magnesite (MgCO3) (R-3c, No. 167), Li_i[0] center, supercell of 40 atoms by DFT-PBE → calculated widest gap near the Fermi level 2.897 eV, calculated gap between filled and empty levels 1.259 eV
CsLiH4SO5 (Cm, No. 8), V_O[0] center (site 1 of 4), supercell of 24 atoms by HSE06@PBE → calculated widest gap near the Fermi level 5.665 eV, calculated gap between filled and empty levels 5.665 eV
MoTe4Br (P-1), P substituting for Te (site 1 of 4), 1 in 16 by DFT-r2SCAN → calculated widest gap near the Fermi level 0.828 eV, calculated gap between filled and empty levels 0.000 eV
BiNbO4 (P2/c, No. 13) by HSE06@PBE → calculated widest gap near the Fermi level 3.724 eV, calculated gap between filled and empty levels 3.724 eV; vs lab value: BiNbO4 (phase not stated): band gap = 3.5 eV
α-cristobalite GeO2 by HSE06@PBE → calculated widest gap near the Fermi level 5.321 eV, calculated gap between filled and empty levels 5.321 eV; vs lab value: GeO2 (amorphous): optical gap = 5.63 eV
Cd2Zn2S3Se (Pm, No. 6), Sb_S center (site 2 of 3), doped with 8.33% antimony by mBJ → calculated widest gap near the Fermi level 1.873 eV, calculated gap between filled and empty levels 0.000 eV
LiCl (P3m1, No. 156) by HSE06@PBE → calculated widest gap near the Fermi level 7.181 eV, calculated gap between filled and empty levels 7.181 eV; vs lab value: LiCl (Fm-3m): band gap = 9.4 eV
SiC (P3m1, No. 156), N_C center (site 3 of 5), 1/20 substitution by DFT-PBEsol → calculated widest gap near the Fermi level 1.224 eV, calculated gap between filled and empty levels 0.000 eV; vs lab value: undoped SiC (α, P63mc): band gap = 3.02 eV (indirect)
SrCaSi (Pnma), neutral Si vacancy, 24-atom cell by optB86b-vdW → calculated widest gap near the Fermi level 0.377 eV, calculated gap between filled and empty levels 0.000 eV
Zn4Se2TeS (I-42m, No. 121) by HSEsol → calculated widest gap near the Fermi level 2.277 eV, calculated gap between filled and empty levels 2.277 eV
Li4NI (R-3m, No. 166) by DFT-HSE06 → calculated widest gap near the Fermi level 2.655 eV, calculated gap between filled and empty levels 2.655 eV
HfSnS2Se2 (P3m1), neutral Sn-on-Se antisite (next to 3 Sn), 24-atom cell by PBE0@PBE → calculated widest gap near the Fermi level 1.339 eV, calculated gap between filled and empty levels 1.339 eV
HfZrBr8 (P2, No. 3), S_Br center (site 2 of 4), 1/32 substitution by PBE0@PBE (remark: doubtful) → calculated widest gap near the Fermi level 2.313 eV
InGaZnO4 (R3m, No. 160) by HSE06@PBE → calculated widest gap near the Fermi level 3.069 eV, calculated gap between filled and empty levels 3.069 eV; vs lab value: InGaZnO4 (R-3m): band gap = 3.27 eV (powder, optical gap)
MgZnO2 (P-4m2, No. 115) by DFT-HSE06 → calculated widest gap near the Fermi level 3.565 eV, calculated gap between filled and empty levels 3.565 eV; vs lab value: Mg0.5Zn0.5O (alloy): band gap = 4.5 eV (film, metastable solid solution)
NaCuSe (P4/nmm, No. 129) by rSCAN → calculated widest gap near the Fermi level 0.559 eV, calculated gap between filled and empty levels 0.559 eV
InAlBN3 (Cm, No. 8), V_B[0] center (next to 3 N), supercell of 36 atoms by DFT-PBEsol (remark: doubtful: the moment doesn't fit the electron count, so bands are partly filled on this k-mesh) → calculated widest gap near the Fermi level 0.430 eV, calculated gap between filled and empty levels 0.000 eV
Ge3Si (R3m, No. 160), Ga_Ge center (next to 1 Ge and 3 Si), 1/21 substitution by DFT (LDA) → calculated widest gap near the Fermi level 0.344 eV, calculated gap between filled and empty levels 0.000 eV
In3P2As (P3m1, No. 156) by DFT-HSE06 → calculated widest gap near the Fermi level 1.048 eV, calculated gap between filled and empty levels 1.048 eV
wurtzite MgTe by DFT (LDA) → calculated widest gap near the Fermi level 2.385 eV, calculated gap between filled and empty levels 2.385 eV; vs lab value: band gap = 3.49 eV (β, wurtzite, direct)
InF3 (R-3c, No. 167) by DFT-PBE → calculated widest gap near the Fermi level 3.972 eV, calculated gap between filled and empty levels 3.972 eV; vs lab value: band gap = 8.2 eV
CdMnSe2 (Cm, No. 8), V_Mn[0] center, supercell of 32 atoms by DFT-r2SCAN (remark: doubtful: the moment doesn't fit the electron count, so bands are partly filled on this k-mesh) → calculated widest gap near the Fermi level 1.304 eV, calculated gap between filled and empty levels 0.000 eV
AlPb2TaO6 (Pmm2, No. 25), V_O[0] center (site 4 of 5), supercell of 40 atoms by DFT-HSE06 → calculated widest gap near the Fermi level 1.541 eV, calculated gap between filled and empty levels 0.660 eV
zinc blende BP (F-43m, No. 216), V_P[0] center, supercell of 54 atoms by rSCAN → calculated widest gap near the Fermi level 0.323 eV, calculated gap between filled and empty levels 0.000 eV; vs lab value: undoped BP (F-43m): band gap = 2.1 eV (indirect)